According to rev-vdW-DF2, GeBi2Sb2Se7 (P-3m1) has a mean atomic volume of 27.0 Å³/atom.
At the PBE level, LaNi3In6 (#59) shows a net magnetization of 0.00 Bohr magnetons per atom.
At the LDA level, SnSi5Ge6 (Pm) (-0.8% uniaxial strain along [100]) (remark: doubtful: the gap is so narrow that the bands may be inverted) shows a hole effective mass mh* harmonically averaged over directions of 0.130 m₀.
According to PBE, Co2GeSi (#123) (at 8 GPa) has a net magnetization of 0.21 Bohr magnetons per atom.
According to LDA, MgZnF4 (#65) (-0.75% biaxial strain in the (001) plane) (remark: doubtful) has a mean in-plane normal stress in the tension-positive convention of -1.535 GPa.
At the PBEsol level, SnGeO4 (Pnc2) (+1.5% biaxial strain in the (001) plane) shows a calculated band-gap energy of 1.03 eV.
At the r2SCAN level, tetragonal Ta5Si3 (+1.6% biaxial strain in the (001) plane) shows a lattice constant a of 6.634 Å, a lattice parameter c of 11.74 Å, a density of 12.71 g/cm^3, a ⟨dNN⟩ of 2.580 Å, a shortest Si–neighbor distance in the first coordination shell of 2.432 Å and a distance from silicon to the furthest atom in its first coordination sphere of 2.935 Å. Experimentally, unstrained Ta5Si3 (I4/mcm) has a density of 13.06 g/cm³ (X-ray). Experimentally, unstrained Ta5Si3 (T1, tetragonal, I4/mcm) has a = 9.88 Å.
At the PBE level, Cu2AlGaO4 (#164) (remark: doubtful) shows a hole effective mass mh* harmonically averaged over directions of 4.111 m₀.
According to PBEsol, Y3AlN4 (#156) (on the lattice of In3AlN4) has a ⟨dNN⟩ of 2.034 Å and a ⟨dNN⟩ (Y site, 4-fold coordination) of 2.146 Å.
According to PBE, matlockite-type SrFBr (P4/nmm) (-1% uniaxial strain along [110]) (remark: doubtful) has a hole effective mass mh* harmonically averaged over directions of 1.217 m₀.
At the HSEsol level, La2MnAlO6 (#123) shows a maximum site-projected spin moment of 3.354 μ_B.
According to rSCAN, Ag6ZnIn (#123) (remark: doubtful: it includes the strain energy of another functional's geometry) has a ΔHf of -0.02 eV per atom.
At the PBEsol level, Ba3ZnP2O (#123) (remark: doubtful: it includes the strain energy of another functional's geometry) shows a ΔHf of -1.21 eV per atom.
At the GW (G0W0 from PBE) level, Ge2BiGaS5 (P3m1) shows a calculated minimum direct band gap of 0.769 eV.
At the PET-OMat-S (machine-learned potential) level, Au2GeS3 (Fdd2) shows an elastic Debye temperature θD of 154.2 K.
At the r2SCAN level, NiAs-type CrTe (+2% uniaxial strain along [11-20]) shows a mean atomic volume of 23.9 Å³/atom. In the lab, unstrained CrTe (P63/mmc) shows a volume of 21.31 Å³/atom (diffraction).
According to PBE, InGaAsBi (Pmm2) (remark: doubtful) has an average DOS within approximately ±0.2 eV of the Fermi level of 0.098 states/eV per atom.
According to PBEsol, HfZrO4 (#11) (remark: without LO-TO splitting) has an ω_max(Γ) of 948 cm-1.
At the r2SCAN level, Sn3Ge5 (Cm) (+6.75% shear strain between [010] and [100]) shows a ⟨dNN⟩ of 2.553 Å, a shortest Sn–neighbor distance in the first coordination shell of 2.598 Å and a distance from tin to the furthest atom in its first coordination sphere of 2.741 Å.
At the SCAN level, VSe (#194) (on the lattice of NiSe) shows a net magnetization of 1.15 Bohr magnetons per atom.
According to revPBE+D3(BJ), MgZnO2 (#166) has a ΔHf of -2.06 eV per atom.
At the PBE level, InGa2P2As (#44) (+2.4% uniaxial strain along [100]) shows a mean atomic volume of 24.1 Å³/atom.
At the SevenNet-l3i5 (machine-learned potential) level, Sn2CdZnO4 (#123) shows a mean atomic volume of 14.4 Å³/atom.
According to HSE06@PBE, PbBr2 (Pnma) (-2% uniaxial strain along [100]) has a calculated minimum direct band gap of 3.339 eV.
At the spline MEAM (force field) level, body-centered cubic Mo (started as Fmmm) shows an energy relative to bcc of 0.00 meV atom⁻¹.
At the optB88-vdW level, Hf2WTiO8 (Cmm2) (-2.4% uniaxial strain along [001]) shows a net magnetization of 0.16 Bohr magnetons per atom.
At the PET-OMat-S (machine-learned potential) level, ZrWC2 (P-6m2) shows a lowest q = 0 optical phonon frequency ν_opt (minus sign if imaginary) of 138.9 cm-1.
At the MACE-MPA-0 (machine-learned potential) level, RhCo4Ag (#174) (+4.5% biaxial strain in the (10-10) plane) shows an energy difference ΔE with respect to the unstrained lattice of 39.26 meV atom⁻¹ and a mean in-plane normal stress in the tension-positive convention of 10.39 GPa.
According to PBE, WMoS2Se2 (#187) has an electron effective mass of 0.50 m₀.
According to LDA, HfVO4 (#7) (spins ferromagnetic) has a net magnetization of 0.17 Bohr magnetons per atom.
At the optB88-vdW level, Zr5CrN6 (Pmmm) (on the lattice of Zr5TiN6) shows a net magnetization of 0.21 Bohr magnetons per atom.
According to PBEsol, cubic perovskite BaRuO3 (#221) (at 6 GPa) has a lattice constant a of 3.931 Å, a density of 7.828 g/cm^3, a ⟨dNN⟩ of 2.128 Å, a shortest Ru–neighbor distance in the first coordination shell of 1.966 Å, a distance from ruthenium to the furthest atom in its first coordination sphere of 1.966 Å and a ΔV/V of -2.979 %. As measured, BaRuO3 (Pm-3m) at ambient pressure has a = 4.006 Å (powder X-ray diffraction).